## AlC₄HfZr₂ in #47
PET-OMAD-S (machine-learned potential) results
average volume per atom: 12.0 Å3/atom

## Sc6Al2NO in Fm-3m
SCAN results
formation energy from the elements: -1.41 eV per atom

## MgAuPd2 in P4/mmm
HSE results
stiffness matrix element C13: 122.5 GPa
stiffness matrix element C33: 164.4 GPa
stiffness matrix element C44: 79.85 GPa
ν_H: 0.336
longitudinal wave speed c_L in a polycrystal: 4.170 km/s
polycrystalline shear wave velocity: 2.074 km/s

## Al₃Cu₂Ni in #123
HSE results
calculated band gap: 0.00 eV

## Ag₂Ga₂STe₃ in #5, under 4.5 GPa
GGA-PBEsol results
calculated band gap: 0.84 eV

## Al₄As₄GaP in #160
PET-MAD-S 1.6 (machine-learned potential) results
Hill shear modulus: 41.31 GPa
aggregate Young's modulus Y (VRH): 103.5 GPa
stiffness matrix element C11: 133.1 GPa
stiffness matrix element C12: 42.30 GPa
stiffness matrix element C13: 33.70 GPa
stiffness matrix element C33: 142.8 GPa

## Lu₂O₇Si₂ in #12
r²SCAN+rVV10 results
average volume per atom: 12.4 Å3/atom
lab value: volume 12.51 Å³/atom (293 K, diffraction)

## As₂In₅Sb₃ in #160
GGA-PBEsol results
average volume per atom: 32.0 Å3/atom

## Br₆HgInK in #149
GGA-PBEsol results
average volume per atom: 34.4 Å3/atom

## wurtzite BeO, +3.6% strain along the [11̄00] axis, no transverse cell relaxation
HSE results
calculated minimum direct energy gap: 9.085 eV
lab value: unstrained BeO (P63mc): band gap 10.6 eV

## BiMg₃N in #221, under 20 GPa
DFT-LDA results
average volume per atom: 14.1 Å3/atom

## W2Nb2S4Te3Se in Pm
OFR2 results
remark: doubtful: it includes the strain energy of another functional's geometry
enthalpy of mixing ΔH_mix from the R3m end members WNbS₂Se₂ and WNbS₂Te₂: -3.112 meV/atom

## GeOs in #198
r²SCAN results
density ρ: 14.80 g/cm3
average nearest-neighbor distance ⟨d_NN⟩: 2.435 Å
lattice parameter a: 4.904 Å
mean Os-site bond distance (CN = 13): 2.809 Å

## Ge₃NiPd₂Ti₃ in #38, uniaxial strain ∥ [100]: +4.5%
GGA-PBEsol results
calculated band gap: 0.00 eV

## Ag₃Al in #65
AM05 results
calculated band gap: 0.00 eV

## CHfNV in #31
PET-MAD-S 1.6 (machine-learned potential) results
B_0: 240 GPa

## CdKNaTe₂ in #119
PET-OMat-S (machine-learned potential) results
remark: without LO-TO splitting
highest Γ-point phonon frequency: 199 cm^-1

## LuCo2BGe in I4mm
GGA-PBEsol results
stiffness matrix element C33: 217.7 GPa
stiffness matrix element C44: 126.7 GPa
Drude ħω_p (rms average over x, y and z): 4.841 eV
ω_p (basal plane): 3.919 eV
Drude plasma energy ħω_p along the c axis: 6.291 eV
direction-averaged ρλ: 11.24 10⁻¹⁶ Ω m²

## perovskite KO₃Ta, uniaxial strain ∥ [111]: +2%
r²SCAN results
total energy per atom referenced to zero strain: 4.293 meV/atom
uniaxial tensile stress (negative in compression): 5.425 GPa

## Cd₃Hg₃S₄Se₂ in #156
B3PW91 results
calculated minimum direct energy gap: 0.879 eV

## PbSn₄Te₅ in #166
r²SCAN results
lattice parameter a: 4.529 Å
unit-cell edge length c: 55.50 Å
density ρ: 6.672 g/cm3
average nearest-neighbor distance ⟨d_NN⟩: 3.194 Å

## MoO₃-II, uniaxial strain ∥ [001]: -1.5%
r²SCAN+rVV10 results
remark: without LO-TO splitting
highest Γ-point phonon frequency: 1048 cm^-1
lab value: unstrained MoO3 (Pnma): highest zone-centre phonon 996 cm⁻¹ (298 K, b_u Mo-O stretch, infrared)

## Al₂NP in #8, uniaxial strain ∥ [100]: -2%
r²SCAN results
calculated minimum direct energy gap: 0.575 eV

## CdSe₂Zn in #65
HSE results
density ρ: 5.099 g/cm3
average nearest-neighbor distance ⟨d_NN⟩: 2.515 Å
lattice parameter a: 9.948 Å
unit-cell parameter b: 10.51 Å
unit-cell edge length c: 4.185 Å
mean nearest-neighbour (NN) distance of cadmium for a coordination number of 4: 2.653 Å

## Cs₂H₆InNa in #225
evGW@r²SCAN results
calculated band gap: 3.77 eV

## wakefieldite (O₄VY)
r²SCAN results
average volume per atom: 13.3 Å3/atom
lab value: volume 13.28 Å³/atom (diffraction)

## CdZnGeO4 in Imma
GGA-PBEsol results
remark: without LO-TO splitting
highest Γ-point phonon frequency: 626 cm^-1

## H₆KMgRh in #216
GGA-PBEsol results
average volume per atom: 10.2 Å3/atom

## Al₂Mo₃Si₄ in #5
GGA-PBEsol results
formation energy from the elements: -0.52 eV per atom

## YZrPtPd in F-43m
optB86b-vdW results
formation energy from the elements: -0.89 eV per atom

## CsRbSeTe in #156
N12-SX results
calculated minimum direct energy gap: 1.949 eV
directional harmonic mean hole mass ⟨1/m_h*⟩⁻¹: 1.911 m₀

## Mg₅O₆Zn in #123, +2% (001) biaxial strain
RS-DDH results
calculated minimum direct energy gap: 6.374 eV